According to LAK, tetragonal KLaI4 in P4/mmm has a computed direct gap Eg,dir of 2.260 eV. According to MACE-MPA-0 (machine-learned potential), triclinic La4Pd3Rh in P-1 (+1% biaxial strain in the (001) plane) has an energy relative to the unstrained structure of 1.133 meV atom⁻¹ and an average in-plane stress (σxx + σyy)/2 (tensile > 0) of 0.712 GPa. At the HSE level, orthorhombic TaCr2InB4 in Pmmm shows a computed Eg of 0.00 eV. According to GGA-PBEsol, BaAg2GeSe4 in I-42m has a DOS near EF (about ±0.2 eV) of 0.017 states/eV per atom. At the GGA-PBEsol level, monoclinic ZrMoWO8 in Cm (+1.5% uniaxial strain along [010], other dimensions held) shows a conduction-band effective mass of 0.81 m₀. At the OFR2 level, orthorhombic Cu2NiAl2B2 in Cmmm shows a DOS near EF (about ±0.2 eV) of 0.309 states/eV per atom. According to r²SCAN+rVV10, triclinic C6H10Cl4N4Ni in P-1 has a computed direct gap Eg,dir of 1.254 eV. At the PBEsol+SOC level, cubic Sr3IrO6 in Fm-3m shows a DOS near EF (about ±0.2 eV) of 0.537 states/eV per atom and a largest on-site spin moment of 0.032 Bohr magnetons. According to r²SCAN+D3(BJ), tetragonal sulfur in I4/mmm (at 2 GPa) has an atomic volume of 20.7 Å³/atom. Experiment gives S (Fddd) at ambient pressure a volume of 25.78 Å³/atom (diffraction). According to r²SCAN, orthorhombic TaNiSi3 in Cmmm has a DOS near EF (about ±0.2 eV) of 0.446 states/eV per atom. According to HSE06+D3, trigonal MgAl2GeO6 in P-3m1 (-0.8% biaxial strain in the (0001) plane) has a computed direct gap Eg,dir of 1.903 eV, an energy relative to the unstrained structure of 1.991 meV atom⁻¹ and an average in-plane stress (σxx + σyy)/2 (tensile > 0) of -3.652 GPa. At the GGA-PBEsol level, cubic LiAg3HfTe4 in P-43m shows a lowest zone-centre optic mode frequency (negative when imaginary) of 35.84 cm⁻¹, a relative permittivity εr (electronic contribution, averaged over directions) of 7.409, a polarization-averaged long-wavelength refractive index of 2.722 and a signed birefringence (nε − nω) of 0.000. At the PET-OMAD-S (machine-learned potential) level, antiperovskite Sc3InN in Pm-3m shows an atomic volume of 17.2 Å³/atom. Experiment gives it a volume of 17.60 Å³/atom (diffraction). According to evGW0@r²SCAN, orthorhombic B4BiAsSb2 in Amm2 (-0.8% biaxial strain in the (001) plane) has a computed Eg of 0.92 eV. According to PET-OMat-S (machine-learned potential), hexagonal ScV2B6 in P6_3/mmc has a polycrystalline shear wave velocity of 7.004 km/s and an elastic Debye temperature θD of 1123 K. According to r²SCAN, tetragonal CoGaGe in P4/nmm has an atomic volume of 14.2 Å³/atom. According to rVV10, trigonal Pb2In2S3Po2 in P-3m1 (+2.4% biaxial strain in the (0001) plane, other dimensions held) has a DOS near EF (about ±0.2 eV) of 0.118 states/eV per atom. According to GGA-PBEsol, cubic NbMn2Ga in Fm-3m (spins alternating (001) planes) has a computed Eg of 0.00 eV. At the MS-B86bl level, L12 Ni3Sn in Pm-3m (+2.4% uniaxial strain along [001]) (remark: doubtful: the average over energy may be far from the value at the Fermi level itself, and can even change the other way) shows a DOS near EF (about ±0.2 eV) of 0.663 states/eV per atom. At the HISS level, tetragonal Pt5Sn2 in P4/mmm shows a C33 of 254.8 GPa, a C44 of 96.74 GPa, a Hill-averaged Poisson ratio of 0.341, a longitudinal acoustic velocity (polycrystalline average) of 4.245 km/s, a polycrystalline shear wave velocity of 2.084 km/s and an elastic Debye temperature θD of 269.7 K. At the r²SCAN level, rhombohedral Sc2GaAl3 in R-3m shows a DOS near EF (about ±0.2 eV) of 0.529 states/eV per atom, a polycrystalline shear modulus in the Voigt-Reuss-Hill approximation of 75.75 GPa, a Young's modulus (Voigt–Reuss–Hill average) of 179.6 GPa, a C11 of 196.0 GPa, a C12 of 43.07 GPa and a C13 of 47.38 GPa. According to r²SCAN, PdPt3Ga8 in Pm-3m has a computed Eg of 0.00 eV. At the PET-OMAD-S (machine-learned potential) level, monoclinic TaNbW2Si4C8 in Cm shows an atomic volume of 11.8 Å³/atom. According to GGA-PBEsol, orthorhombic InAl5SbAs5 in Pmm2 (remark: doubtful) has a relative permittivity εr (electronic contribution, averaged over directions) of 11.09 and a polarization-averaged long-wavelength refractive index of 3.329.